Simulation summary

At the PET-OMat-S (machine-learned potential) level, NbW2 [P-3m1] shows an atomic volume of 16.8 Å3/atom.
According to PBE, ZrTa2B6 [R-3m] has a bulk modulus K of 283 GPa.
According to r2SCAN, KSn [Cmcm] (remark: doubtful) has a mean Fermi speed of 4.434 10⁵ m/s.
At the PBEsol level, 3C-SiC [F4̄3m, no. 216] (at a pressure of 20 GPa) shows an atomic volume of 9.6 Å3/atom. In the lab, SiC (F-43m) at ambient pressure shows a volume of 10.35 Å³/atom (diffraction).